Computed values

Zn3AsBr2I in Pm, neutral I interstitial, 28-atom cell by r2SCAN+D4 → calculated largest eigenvalue gap in the neighborhood of the Fermi level 2.002 eV, calculated gap between the highest occupied and lowest unoccupied levels 0.000 eV
β-copper(II) orthovanadate, silicon incorporated on the vanadium sublattice, 1 in 4 by HISS (remark: not the ground state; doubtful: the cell isn't fully relaxed) → calculated largest eigenvalue gap in the neighborhood of the Fermi level 2.376 eV, calculated gap between the highest occupied and lowest unoccupied levels 2.376 eV, total spin magnetic moment of the cell 5 μB, largest single-site spin moment (m_max) 0.807 μB [experiment: Cu3V2O8 (phase not stated): band gap = 2.0 eV (n-type, approximate)]
trigonal In5GaSe6 in P3m1 by HSE06+D3(BJ) → calculated largest eigenvalue gap in the neighborhood of the Fermi level 1.085 eV, calculated gap between the highest occupied and lowest unoccupied levels 1.085 eV
orthorhombic Hg5O4Br2 in Ibam by DFT-HSE06 → calculated largest eigenvalue gap in the neighborhood of the Fermi level 1.147 eV, calculated gap between the highest occupied and lowest unoccupied levels 1.147 eV
2H-CuAlO2 in P63/mmc, Na substituting for Cu, 12.5% Na by DD-RSH-CAM → calculated largest eigenvalue gap in the neighborhood of the Fermi level 4.178 eV, calculated gap between the highest occupied and lowest unoccupied levels 4.178 eV
monoclinic Na2YScSe4 in P2/m by DFT-HSE06 → calculated largest eigenvalue gap in the neighborhood of the Fermi level 2.434 eV, calculated gap between the highest occupied and lowest unoccupied levels 2.434 eV
monoclinic mercury(II) cyanamide in P2_1/c by rMS-RPBEl → calculated largest eigenvalue gap in the neighborhood of the Fermi level 1.916 eV, calculated gap between the highest occupied and lowest unoccupied levels 1.916 eV
monoclinic lithium platinate in C2/m, lead incorporated on the lithium sublattice (site 1 of 3), 1 in 12 by DFT-HSE06 → calculated largest eigenvalue gap in the neighborhood of the Fermi level 2.279 eV, calculated gap between the highest occupied and lowest unoccupied levels 0.000 eV [experiment: undoped Li2PtO3 (C2/m): band gap = 2.3 eV (UV-visible reflectance)]
monoclinic Si2C3 in Cm by DFT-PBEsol → calculated largest eigenvalue gap in the neighborhood of the Fermi level 0.428 eV, calculated gap between the highest occupied and lowest unoccupied levels 0.428 eV
orthorhombic Cs5Nb2S4Br9 in Immm, neutral cesium vacancy defect (6-fold site), 40-atom cell by DFT-PBEsol → calculated largest eigenvalue gap in the neighborhood of the Fermi level 1.638 eV, calculated gap between the highest occupied and lowest unoccupied levels 0.000 eV
tetragonal CZTS in I-42m by vdW-DF-cx (remark: doubtful) → calculated largest eigenvalue gap in the neighborhood of the Fermi level 0.251 eV
NbS2Br2, iodine incorporated on the bromine sublattice in a sheet, 1 in 12 by DFT-HSE06 → calculated largest eigenvalue gap in the neighborhood of the Fermi level 2.625 eV, calculated gap between the highest occupied and lowest unoccupied levels 2.625 eV